r2SCAN predicts that TiMoAs2 (Pmc21) (+2% uniaxial strain along [001]) has a unit-cell parameter a of 3.411 angstrom, a cell length b of 6.353 angstrom, a lattice constant c of 6.223 angstrom, a ρ$_{calc}$ of 7.232 g/cc, an average nearest-neighbour interatomic distance of 2.518 angstrom and a minimum first-shell distance around Ti of 2.509 angstrom. r2SCAN predicts that rhombohedral Cd2 Se5 Sn2 Zn1 (R3m) (at 1.5 GPa) has a unit-cell parameter a of 4.025 angstrom, a lattice constant c of 49.63 angstrom, a ρ$_{calc}$ of 6.599 g/cc, an average nearest-neighbour interatomic distance of 2.826 angstrom, a minimum first-shell distance around Se of 2.703 angstrom and a longest center-to-vertex distance in the Se coordination polyhedron of 2.952 angstrom. Measurements on C24H16F4I2N2 (P-1) find a = 6.899, b = 9.007, c = 10.535 Å (single crystal, 173 K, single-crystal X-ray diffraction, on the paper's own axes). rVV10 predicts that triclinic C$_{24}$H$_{16}$F$_4$I$_2$N$_2$ (P$\bar{1}$) (+2.4% uniaxial strain parallel to [010]) has a unit-cell parameter a of 6.066 angstrom, a cell length b of 9.344 angstrom, a lattice constant c of 10.77 angstrom, a ρ$_{calc}$ of 2.034 g/cc, an average nearest-neighbour interatomic distance of 1.244 angstrom and a minimum first-shell distance around C of 1.087 angstrom. r2SCAN predicts that WCr10 (C2/m) has a unit-cell parameter a of 9.051 angstrom, a cell length b of 2.871 angstrom, a lattice constant c of 10.35 angstrom, a ρ$_{calc}$ of 9.008 g/cc, an average nearest-neighbour interatomic distance of 2.453 angstrom and a cell angle beta (conventional cell) of 105.2 deg. HSE06 gives rhombohedral La2 Mg1 O6 Si1 (R$\bar{3}$) ((0001) in-plane biaxial strain of -3.6%) a unit-cell parameter a of 5.195 angstrom, a lattice constant c of 13.38 angstrom, a ρ$_{calc}$ of 6.789 g/cc, an average nearest-neighbour interatomic distance of 1.932 angstrom, a minimum first-shell distance around La of 2.493 angstrom and a longest center-to-vertex distance in the La coordination polyhedron of 2.738 angstrom. r2SCAN gives tetragonal O6 Pb1 Sr1 Ti2 (P4/mmm) (at 6 GPa) a unit-cell parameter a of 3.887 angstrom, a lattice constant c of 7.780 angstrom, a ρ$_{calc}$ of 6.873 g/cc, an average nearest-neighbour interatomic distance of 2.100 angstrom, a minimum first-shell distance around O of 1.933 angstrom and a longest center-to-vertex distance in the O coordination polyhedron of 1.957 angstrom. r2SCAN gives Sn3Ge2Si7 (Cm) a unit-cell parameter a of 13.42 angstrom, a cell length b of 4.046 angstrom, a lattice constant c of 11.56 angstrom, a ρ$_{calc}$ of 4.073 g/cc, an average nearest-neighbour interatomic distance of 2.432 angstrom and a cell angle beta (conventional cell) of 115.0 deg. In experiments on S (S8 molecular solid, Fddd), the density is 2.07 g/cm³ (298 K). r2SCAN+D3(BJ) predicts that tetragonal S (I4/mmm) has a unit-cell parameter a of 3.049 angstrom, a lattice constant c of 9.493 angstrom, a ρ$_{calc}$ of 2.414 g/cc and an average nearest-neighbour interatomic distance of 1.879 angstrom. r2SCAN gives orthorhombic Al6 Ir5 (Immm) a unit-cell parameter a of 4.232 angstrom, a cell length b of 5.846 angstrom, a lattice constant c of 12.69 angstrom, a ρ$_{calc}$ of 11.88 g/cc and an average nearest-neighbour interatomic distance of 2.554 angstrom. PBEsol gives monoclinic Co1 Ru5 Sn6 (C2/m) ((001) in-plane biaxial strain of +1.2%) a unit-cell parameter a of 11.00 angstrom, a cell length b of 8.734 angstrom, a lattice constant c of 5.376 angstrom, a ρ$_{calc}$ of 9.257 g/cc, an average nearest-neighbour interatomic distance of 2.667 angstrom and a minimum first-shell distance around Ru of 2.643 angstrom. HSE06+D3 gives SbAlCl6 (C2/m) (-0.5% biaxial strain in the (010) plane) a unit-cell parameter a of 14.55 angstrom, a cell length b of 11.63 angstrom, a lattice constant c of 6.463 angstrom, a ρ$_{calc}$ of 2.343 g/cc, an average nearest-neighbour interatomic distance of 2.206 angstrom and a minimum first-shell distance around Sb of 2.317 angstrom. PBEsol predicts that FeCo2Ni (I-4m2) has a unit-cell parameter a of 3.493 angstrom, a lattice constant c of 6.931 angstrom, a ρ$_{calc}$ of 9.129 g/cc and an average nearest-neighbour interatomic distance of 2.460 angstrom.